trigonal ordered Mg0.25Zn0.75S (space group #156), -1.2% uniaxial deformation along [0001]
functional: PBEsol
theoretical band gap: 2.30 eV
observed: Mg0.25Zn0.75S (alloy, P63mc): band gap = 3.95 eV (film, 300 K, optical transmission)

orthorhombic SrZrO3 (space group #74)
functional: HSE06@PBE
theoretical band gap: 5.43 eV

rhombohedral Li4CaCdGe2 (space group #166), +1% (0001) biaxial strain
functional: PBEsol
theoretical band gap: 0.00 eV

WSe3 (space group P-421m)
functional: HSE06
theoretical band gap: 0.70 eV

orthorhombic Ti4CN3 (space group #65), -1% (001) biaxial strain
functional: LDA (VWN)
theoretical band gap: 0.00 eV

tetragonal CrNbN2 (space group #123)
functional: WC
theoretical band gap: 0.00 eV

trigonal ordered AlP0.5As0.5 (space group #156), -1.6% uniaxial deformation along [0001]
functional: WC+SOC
theoretical band gap: 1.47 eV

cubic SrTiO3 (space group #221)
functional: HSE06
theoretical band gap: 3.20 eV
observed: band gap = 3.2 eV (298 K)

orthorhombic CdZnSSe (space group #25), +1.6% uniaxial deformation along [001]
functional: GW (G₀W₀@PBEsol)
theoretical band gap: 1.50 eV
observed: Cd0.5Zn0.5S0.5Se0.5 (wurtzite, P63mc): band gap = 2.45 eV (film, 300 K, optical transmission)

NiTi2 (space group Fm-3m)
functional: PBE
theoretical band gap: 0.00 eV

cubic Ba2TiRuO6 (space group #225), starting from the Fm-3m structure
functional: PBEsol
theoretical band gap: 0.00 eV

rhombohedral ZrRuN2 (space group #166)
functional: HSE06@PBE
theoretical band gap: 1.71 eV

HfSnS2Se2, sheet, keeping the HfTiS2Se2 lattice
functional: AM05
theoretical band gap: 0.00 eV

tetragonal ordered HgBr0.5I0.5 (space group #107), keeping the Hg2ClI lattice
functional: PBEsol
theoretical band gap: 1.30 eV

tetragonal AlTiCN (space group #123)
functional: LAK
theoretical band gap: 0.00 eV

tetragonal Hf2Zr2TiN5 (space group #107), under +3.6% shear between [001] and [110]
functional: PBE
theoretical band gap: 0.00 eV